compound	space group	system	functional	remark	result	experiment
Cl9Tl5V2	F222	-	r²SCAN+rVV10	-	largest atomic moment 2.32 μB; magnetisation 0.00 T; lead of parallel spins over the best other order -209.3 meV per magnetic atom	-
IrLiNa3O4	P-1	-	r²SCAN	-	volume 13.0 Å³ per atom	-
BaO3Se	P2_1/m	-	HSE	-	net moment 0.00 μB per atom	-
Br6NaRb2Sb	Fm-3m	-	HSEsol	-	energy of formation -1.36 eV per atom	-
Ba2IO6Rb	Fm-3m	-	AFQMC on the volume (with the RPA's size correction and r²SCAN's curve)	-	volume by AFQMC 16.73 Å³ per atom; bulk modulus by AFQMC 87 GPa	-
BrCaHO	P6_3mc	-	G0W0@r²SCAN	-	calculated excess of the least direct gap over the band gap by G0W0, before the exciton 0.00 eV	-
B2 LaTe	-	-	GGA-PBE	-	volume 30.6 Å³ per atom	LaTe (Fm-3m): volume = 32.91 Å³/atom (diffraction)
F3Mn	P4/mbm	-	r²SCAN+U	-	density 3.33 g/cm³; energy above competing phases 23 meV/atom; states at Fermi level 0.13 per eV per atom	F3Mn (triclinic, distorted rhombohedral, P-1): density = 3.66 g/cm³ (powder, X-ray diffraction)
CuHf4Si4	C2/m	-	r²SCAN	-	density 10.07 g/cm³; energy above competing phases -9 meV/atom; cohesive energy 6.13 eV/atom; states at Fermi level 0.32 per eV per atom	-
CsORb	Pnma	-	r²SCAN	-	volume 31.8 Å³ per atom	-
AsLiYb	P6_3/mmc	-	r²SCAN	-	net moment 0.00 μB per atom	-
Ca3Mn2Ge3O12	I41/a	-	r²SCAN+U	-	energy of formation -2.50 eV per atom	-
C3Ta3W	R3m	-	r²SCAN	-	density 15.07 g/cm³; energy above competing phases 39 meV/atom; cohesive energy 8.36 eV/atom; states at Fermi level 0.27 per eV per atom	-
CuF4Pd	P2_1	-	r²SCANh	-	net moment 0.00 μB per atom	-
TiO	P-62m	-	r²SCAN+U	-	density 5.06 g/cm³; energy above competing phases 13 meV/atom; states at Fermi level 0.10 per eV per atom	TiO (cubic, Fm-3m): density = 4.93 g/cm³
AsHSi	P2_13	-	r²SCAN+rVV10	-	volume 17.0 Å³ per atom	-
BeNTi2Zr	Cmcm	-	r²SCAN	-	volume 13.7 Å³ per atom	-
CoFe5Mn4	P4mm	-	r²SCAN	-	net moment 0.00 μB per atom	-
O6SiTh2	C2/c	-	r²SCAN	-	energy of formation -3.74 eV per atom	-
Cu2O3Sr	Cmmm	species: O2	r²SCAN	-	energy to give off O2 3.03 eV per molecule; mass that the first step gives off as O2 3.0 %	-
Cu2LiSi	Fm-3m	-	GGA-PBE	-	energy of formation -0.23 eV per atom	-
Mn6Na5O36Pd12	Cm	-	r²SCAN+U	the magnetic order is undecided	largest atomic moment 3.40 μB; magnetisation 0.02 T; lead of parallel spins over the best other order -12 meV per magnetic atom	-
GeMnNa2O4	Pc	element: Na	r²SCAN+U	-	mean binding energy of the Na 2.72 eV per atom; mean voltage for removing all the Na 2.72 V; swelling with the Na, against the emptied crystal 78.9 %; energy above rivals with all the Na removed 85 meV per atom; energy above rivals once emptied of Na 85 meV per atom	-
F12Li2Ni3	P-1	-	r²SCAN	-	calculated band gap 1.14 eV	-
Ce2PtSi3	P6/mmm	-	GGA-PBEsol	-	energy to lift an f electron into the empty bands, in the Hubbard-I limit 1.7 eV	-
phenakite-type Be2GeO4	-	-	an optimally tuned hybrid (PBE-based, with a spin-orbit correction)	-	calculated excess of the least direct gap over the band gap, by the optimally tuned hybrid 0.00 eV	-
AlMgMn2Ni4	P4/mmm	-	r²SCAN	-	energy of formation -0.33 eV per atom	-
Cs2F12K2Ti3	R-3m	-	r²SCAN+U	-	density 3.75 g/cm³; energy above competing phases 192 meV/atom	-
Ba2GaO5Y	Imma	-	HSE	-	calculated least direct gap 4.42 eV	-
F6FeHe2Si	I4/mmm	-	r²SCAN+U	-	volume 10.7 Å³ per atom	-
Ti5VGe2B	Amm2	-	r²SCAN	-	bulk modulus 158 GPa	-
Li2NNa	Fm-3m	-	r²SCAN	-	volume 9.4 Å³ per atom	Li2NNa (Cmmm): volume = 13.53 Å³/atom (diffraction)